| crystal | space group | case | experiment | functional | remark | result |
|---|---|---|---|---|---|---|
| PtPdAl2 | Fm-3m | - | - | DFT-HSE06 | doubtful: it includes the strain energy of another functional's geometry | ΔEf -1.1 eV/atom |
| Cd₂ZrO₄ | Imma | - | - | vdW-DF3-opt2 | - | electron effective mass 0.30 m₀ |
| TiMnAlGa | I4/mmm | - | - | DFT-PBEsol | - | ΔEf -0.3 eV/atom |
| MoNi₂Ga | P4/mmm | - | - | MACE-MPA-0 (machine-learned potential) | - | shear modulus (VRH average) 72.69 GPa; Hill-averaged Young's modulus 195.5 GPa; elastic stiffness constant C11 296.6 GPa; elastic stiffness constant C12 148.2 GPa; elastic stiffness constant C13 185.0 GPa; elastic stiffness constant C33 259.2 GPa |
| PbCdSTe | R3m | - | - | DFT-r2SCAN | without LO-TO splitting | ω_max(Γ) 229 1/cm |
| BaMgS₂O₈ | R-3 | - | - | DFT-PBEsol | - | compression modulus 55 GPa |
| W₄Cu | I4/m | - | - | DFT-PBEsol | without LO-TO splitting | ω_max(Γ) 204 1/cm |
| ZnCd2C3N6 | C2/m | +2% biaxial strain in the (010) plane | - | DFT-HSE06 | - | calculated minimum direct energy gap 3.629 eV |
| NaGaGeO4 | I-4 | - | - | DFT-r2SCAN | - | static dielectric constant κ 6 |
| SnGeO4 | Cmmm | - | - | DD-PBE0 | - | calculated band gap Eg 3.3 eV |
| MgGeN2 | R3m | - | - | DFT (LDA) | doubtful: the gap is so narrow that the bands may be inverted | mh* (harmonic average over directions) 0.331 m₀ |
| CsIrTe₂ | P-3m1 | - | - | optB86b-vdW | - | lowest q = 0 optical phonon frequency ν_opt (minus sign if imaginary) 51.17 1/cm |
| ZnN₆ | P2₁/c | (001) plane strained biaxially by -1% | - | optB88-vdW | - | calculated minimum direct energy gap 3.864 eV |
| Sr₂ZnO₃ | Imm2 | - | - | DFT-r2SCAN | doubtful | mh* (harmonic average over directions) 2.317 m₀ |
| 3R-MoTe₂ | - | 6 GPa | MoTe2 (P63/mmc) at ambient pressure: volume 24.96 Å³/atom (diffraction) | DFT (LDA) | - | V/N 22 A^3/atom |
| Cd₅ZnS₄Se₂ | Pmm2 | - | - | SevenNet-0 (machine-learned potential) | - | shear modulus (VRH average) 14.17 GPa; Hill-averaged Young's modulus 38.89 GPa; Poisson's ratio (Hill) 0.373; vL (polycrystal) 3.812 km s⁻¹; polycrystalline shear wave velocity 1.716 km s⁻¹; ΘD (elastic) 193.8 K |
| CaAuGa₆ | P4/mmm | - | - | DFT-PBEsol | - | mean density of states in a window of roughly ±0.2 eV centred on EF 0.265 states/eV per atom |
| Cs₆OTe₂ | P-3m1 | - | - | DFT-r2SCAN | - | static dielectric constant κ 11 |
| Cu₂BeSiS₃Se | Cm | - | - | PET-MAD-S 1.6+D3(BJ) (machine-learned potential) | - | lowest q = 0 optical phonon frequency ν_opt (minus sign if imaginary) 94.45 1/cm |
| zincblende SiGe | - | 6 GPa | Si0.5Ge0.5 (alloy, amorphous): optical gap 1.43 eV (film, hydrogenated a-Si,Ge:H, about 50 at.% Ge, magnetron sputtered, Tauc plot) | GLLB-SC | - | calculated band gap Eg 0.8 eV |
| Zr₂Co₂BiSb | P-4m2 | 1/1 SL | - | evGW0@r2SCAN | - | calculated band gap Eg 1.0 eV |
| Sm₆Zn₂CuAl₃ | Cmmm | - | - | PET-OMat-S (machine-learned potential) | - | compression modulus 56 GPa |
| MoGeSi | P4/mmm | - | - | DFT-PBEsol | - | compression modulus 199 GPa |
| Fr₂Li₃Cl₅ | C2/m | - | - | DFT-r2SCAN | - | lowest q = 0 optical phonon frequency ν_opt (minus sign if imaginary) 31.00 1/cm |